Simulation summary

Crystal	Space group	Case	Functional	Result	measured
tetragonal Fe2NiSn	P4/mmm	-	r2SCAN	density of states within about 0.2 eV of the Fermi energy 0.638 states/eV per atom; average Fermi velocity 4.071 10⁵ m/s; spin polarisation in the vicinity of the Fermi level -38.63 %; maximum spin magnetic moment on a single atom 2.888 μ_B	-
monoclinic AuCuNiSr	Pm	+0.5% (100) biaxial strain	PBEsol	density of states within about 0.2 eV of the Fermi energy 0.470 states/eV per atom; E_strained − E_unstrained 0.316 meV per atom; direction-averaged in-plane stress σ_ip (positive for tension) 0.537 GPa	-
orthorhombic GeMoSi2Ti4	Imm2	+2.4% equibiaxial strain in (001), other strain components zero	LDA	density of states within about 0.2 eV of the Fermi energy 0.659 states/eV per atom	-
tetragonal FeGe2MnY	I-4m2	-	PBEsol	density of states within about 0.2 eV of the Fermi energy 0.498 states/eV per atom; spin polarisation in the vicinity of the Fermi level -17.39 %; maximum spin magnetic moment on a single atom 2.331 μ_B; MAE per atom (> 0 for easy axis) 0.092 meV per atom; uniaxial magnetocrystalline anisotropy constant K_u (positive for easy axis) 0.930 MJ/m³; atomic orbital magnetic moment (most magnetic element) 0.024 μ_B	-
tetragonal Ni2PdRhSi2	P4mm	using the RhPdNi2Ge2 cell parameters	SCAN	density of states within about 0.2 eV of the Fermi energy 0.351 states/eV per atom	-
tetragonal LuScSi	I4/mmm	-	rMS-RPBEl	density of states within about 0.2 eV of the Fermi energy 1.065 states/eV per atom	-
hexagonal AgCuIn2	P-6m2	-	LDA	density of states within about 0.2 eV of the Fermi energy 0.337 states/eV per atom	-
orthorhombic Br5CrTi	Immm	-	r2SCAN+rVV10	density of states within about 0.2 eV of the Fermi energy 0.463 states/eV per atom; spin polarisation in the vicinity of the Fermi level 100 %; maximum spin magnetic moment on a single atom 3.877 μ_B	-
rhombohedral CuS	R3m	-	PBEsol	density of states within about 0.2 eV of the Fermi energy 0.743 states/eV per atom	-
monoclinic In2KO2Tl	Cm	at 2 GPa	PBEsol	density of states within about 0.2 eV of the Fermi energy 0.126 states/eV per atom	-
orthorhombic AgCuGa3Ni3	Pmm2	+1.5% equibiaxial strain in (100), other strain components zero	SG4	density of states within about 0.2 eV of the Fermi energy 0.508 states/eV per atom	-
tetragonal Cd2Se3Sn2Te	P4mm	-	TASK	density of states within about 0.2 eV of the Fermi energy 0.069 states/eV per atom	-
cubic TaZn7	Fm-3m	uniaxial [111] strain of +1.5%	PBEsol	density of states within about 0.2 eV of the Fermi energy 0.284 states/eV per atom; stress along the uniaxial loading direction (positive for tension) 2.340 GPa	-
monoclinic Co2FeGe4	C2/m	-	PBEsol	density of states within about 0.2 eV of the Fermi energy 0.535 states/eV per atom; spin polarisation in the vicinity of the Fermi level -25.49 %; maximum spin magnetic moment on a single atom 0.346 μ_B	-
NbCo3Ge2	P4/mmm	-	WC	density of states within about 0.2 eV of the Fermi energy 0.727 states/eV per atom; spin polarisation in the vicinity of the Fermi level 6.61 %; maximum spin magnetic moment on a single atom 0.424 μ_B; MAE per atom (> 0 for easy axis) -0.003 meV per atom; uniaxial magnetocrystalline anisotropy constant K_u (positive for easy axis) -0.044 MJ/m³; atomic orbital magnetic moment (most magnetic element) 0.020 μ_B	-
monoclinic NbTe2	-	-	r2SCAN	density of states within about 0.2 eV of the Fermi energy 0.413 states/eV per atom	-
Mg2Ni3As	R-3m	-	vdW-DF2	density of states within about 0.2 eV of the Fermi energy 0.593 states/eV per atom	-
L10 FePt	P4/mmm	under +3% shear between [110] and [001]	TM	density of states within about 0.2 eV of the Fermi energy 0.612 states/eV per atom; average Fermi velocity 5.319 10⁵ m/s; spin polarisation in the vicinity of the Fermi level -39.06 %; maximum spin magnetic moment on a single atom 2.938 μ_B; E_strained − E_unstrained 4.875 meV per atom; shear stress τ 3.841 GPa	FePt (P4/mmm): ordered moment 2.8 μB (for Fe, by neutron diffraction, on a bulk sample)
CoAgBi6	R-3	-	BEEF-vdW	density of states within about 0.2 eV of the Fermi energy 0.758 states/eV per atom	-
tetragonal B2GeIr2	I4/mmm	-	HSE06	density of states within about 0.2 eV of the Fermi energy 0.260 states/eV per atom	-
tetragonal GeORb	I4/mmm	at 3 GPa	HSE06	density of states within about 0.2 eV of the Fermi energy 0.135 states/eV per atom	-
tetragonal Ga2Hf3	P4/mbm	-	optB88-vdW	density of states within about 0.2 eV of the Fermi energy 1.062 states/eV per atom	-
cubic Nb7Ru	Im-3m	-	r2SCAN	density of states within about 0.2 eV of the Fermi energy 1.089 states/eV per atom	-
Co2Pd2Cu3	Imm2	+2% uniaxial strain along [100]	HSEsol	density of states within about 0.2 eV of the Fermi energy 0.299 states/eV per atom; spin polarisation in the vicinity of the Fermi level -33.39 %; maximum spin magnetic moment on a single atom 2.396 μ_B	-